compound, space group, system, theory, remark, result, lab value
tetragonal ZnSn3O4, "I4mm, #107", uniaxial [001] strain of -2%, r2SCAN+D3(BJ), -, volume per atom 16 Å^3/atom, -
monoclinic MgSnO2, "Pm, #6", -, HSE06 hybrid DFT, -, theoretical lowest direct band-gap energy E_dir 2.918 eV, -
LaInTe3, P3m1, -, MACE-MPA-0+D3(BJ) (machine-learned potential), -, volume per atom 37 Å^3/atom, -
hexagonal CoCuAl2, "P-6m2, #187", -, RPBE, doubtful, average v_F 4.321 10⁵ m/s, -
tetragonal ordered Cd0.5Hg0.5Se, "P-4m2, #115", in the unit cell of ZnHgSe2, HSEsol, -, theoretical lowest direct band-gap energy E_dir 0.814 eV, -
tetragonal FeNiO2, "P4/mmm, #123", -2.25% biaxial strain parallel to (001), GGA-PBE, -, electronic DOS in a window of about ±0.2 eV centered on the Fermi energy 0.962 states/eV per atom; average v_F 1.397 10⁵ m/s; spin polarisation of the electronic states near the Fermi level -87.18 %; largest on-site spin moment 3.683 Bohr magnetons, -
monoclinic Mn5C2, "C2/c, #15", +3% biaxial strain parallel to (001), GGA-PBEsol, -, volume per atom 9 Å^3/atom, "unstrained Mn5C2 (C2/c): volume 9.66 Å³/atom (298 K, diffraction)"
trigonal InGa3Al2N6, "P3m1, #156", +1.5% biaxial strain parallel to (0001), PBE+D4, -, theoretical band gap E_g 1.1 eV, -